Computed values

| formula | symmetry | method | cell volume per atom [Å³ per atom] | experiment |
|---|---|---|---|---|
| monoclinic cobalt manganese fluoride CoMnF₄ | P2/m, monoclinic | r2SCAN+U | 12 | - |
| monoclinic iron oxide Fe₃O₄ | C2/m, monoclinic | r2SCAN+U | 11 | Fe3O4 (Fd-3m): volume = 10.57 Å³/atom (diffraction) |